First-principles data

1. orthorhombic zinc hafnium oxide ZnHfO3 (Pnma, orthorhombic): r2SCAN meta-GGA average electron effective mass 0.37 mₑ
2. tetragonal intermetallic SrGa6 (P4/mmm, tetragonal): AM05 density of electronic states g(E) within roughly 0.2 eV on either side of the Fermi level 0.335 states/eV per atom
3. tetragonal intermetallic V7Co (I4/mmm, tetragonal): HSE06 hybrid DFT lowest Γ-point phonon frequency excluding acoustic modes (imaginary reported as negative) 135.6 cm-1
4. tetragonal uranium palladium antimonide UPdSb2 (P4/nmm, tetragonal), (001) in-plane biaxial strain of +1%: HSE06 hybrid DFT net magnetic moment μ 0.00 Bohr magnetons per atom
5. kesterite CZTSe: PET-OMat-S (machine-learned potential) V/N 23.9 Å³ per atom [experiment: Cu2ZnSnSe4 (I-42m): volume = 22.93 Å³/atom (diffraction)]
6. KAg3CdC6N6 (P312): PBE0 computed band gap 4.30 eV
7. rhombohedral potassium uranium fluoride KUF6 (R-3, rhombohedral): HSE06 hybrid DFT formation enthalpy -3.71 eV atom⁻¹ [experiment: KUF6 (C2/m): formation enthalpy = -2715 kJ/mol (298.15 K, solution calorimetry)]
8. BeSe (P-3m1): M06-SX computed band gap 3.97 eV [experiment: BeSe (F-43m): band gap = 4.0 eV]
9. rhombohedral cadmium zinc telluride Cd2Zn5Te7 (R3m, rhombohedral): r2SCAN meta-GGA computed band gap 1.37 eV
10. monoclinic intermetallic Fe3Ir8 (C2/m, monoclinic): HSE06 hybrid DFT density of electronic states g(E) within roughly 0.4 eV on either side of the Fermi level 0.482 states/eV per atom, DOS spin polarization near E_F 5.19 %, largest local magnetic moment (spin contribution) 3.513 μ_B
11. Hg4SnS5 (R-3m): MACE-MPA-0 (machine-learned potential) formation enthalpy -0.07 eV atom⁻¹
12. Li4Zn3 (R-3m), started as R-3m: DFT (PBEsol) density of electronic states g(E) within roughly 0.2 eV on either side of the Fermi level 0.295 states/eV per atom, energy per atom referenced to the I4/mmm structure -32.30 meV atom⁻¹
13. tetragonal intermetallic Sc2Cu2In (P4/mbm, tetragonal): DFT (PBEsol) density of electronic states g(E) within roughly 0.2 eV on either side of the Fermi level 0.680 states/eV per atom
14. monoclinic Pt2SnGeSe2 (P2_1, monoclinic), (001) in-plane biaxial strain of -4.5%: MACE-MPA-0 (machine-learned potential) V/N 19.1 Å³ per atom
15. Na2Li2MgZnTe4 (Cm), +1.2% uniaxial strain along [010]: HSE06 hybrid DFT average electron effective mass 0.19 mₑ
16. trigonal B4NP2As (P3m1, trigonal), P = 5 GPa: DFT (PBEsol) V/N 10.4 Å³ per atom
17. monoclinic lithium iridium oxide Li5IrO4 (C2/m, monoclinic): TM net magnetic moment μ 0.20 Bohr magnetons per atom
18. 1T-NbS2 (P-3m1): DFT-LDA computed band gap 0.00 eV [experiment: NbS2 (phase not stated): band gap = 0 eV (a metal, no gap)]
19. rhombohedral lead cadmium selenide Pb3Cd2Se5 (R-3m, rhombohedral): LAK (remark: doubtful: it includes the strain energy of another functional's geometry) formation enthalpy -0.66 eV atom⁻¹
20. hexagonal intermetallic MoAu5 (P-62m, hexagonal), (0001) plane strained biaxially by +2%, remaining dimensions unchanged: PBEsol+DMFT highest long-lived on-site d-electron moment in the paramagnetic (PM) phase 1.335 μ_B, max. d-shell μ_inst 2.309 μ_B, effective mass enhancement 2.150
21. tetragonal intermetallic Hf2Co2Cu (P4/mbm, tetragonal): PET-OMat-S (machine-learned potential) formation enthalpy -0.28 eV atom⁻¹
22. rhombohedral titanium vanadium nitride TiVN2 (R-3m, rhombohedral): DFT (PBEsol) V/N 8.9 Å³ per atom
23. cubic Ba3GeO (Pm-3m, cubic), in the Ba3SnO lattice: r2SCAN meta-GGA compression modulus 33 GPa
24. tetragonal intermetallic MnRhAu (P4/nmm, tetragonal): MACE-MPA-0 (machine-learned potential) formation enthalpy -0.07 eV atom⁻¹
25. ScOI (C2/m): DFT-LDA computed E_g (direct) 1.813 eV
26. tetragonal intermetallic In4AgAl3 (P4/mmm, tetragonal): HSE06 hybrid DFT V/N 21.3 Å³ per atom
27. orthorhombic Ag3PSe4 (Pmn2_1, orthorhombic), (001) in-plane biaxial strain of +1.5%: r2SCAN meta-GGA V/N 24.7 Å³ per atom
28. orthorhombic intermetallic PdAu2 (Cmcm, orthorhombic): EAM (force field) E − E(I4/mmm ordering) -3.833 meV atom⁻¹
29. hexagonal AsSe (arsenic monoselenide) (P6_3/mmc, hexagonal), P = 4.5 GPa: vdW-DF-C09 avg. Fermi velocity v_F 5.284 10⁵ m/s, H − H(Cmc21) 349.0 meV atom⁻¹
30. tetragonal intermetallic VPd6In (P4/mmm, tetragonal): DFT (PBEsol) density of electronic states g(E) within roughly 0.2 eV on either side of the Fermi level 0.551 states/eV per atom, DOS spin polarization near E_F 25.98 %, largest local magnetic moment (spin contribution) 0.198 μ_B
31. orthorhombic NbVReMoB4 (Amm2, orthorhombic): rMS-RPBEl density of electronic states g(E) within roughly 0.4 eV on either side of the Fermi level 0.421 states/eV per atom
32. orthorhombic intermetallic Rh2NiAgAl4 (Amm2, orthorhombic), P = 10 GPa: HSE06 hybrid DFT computed band gap 0.00 eV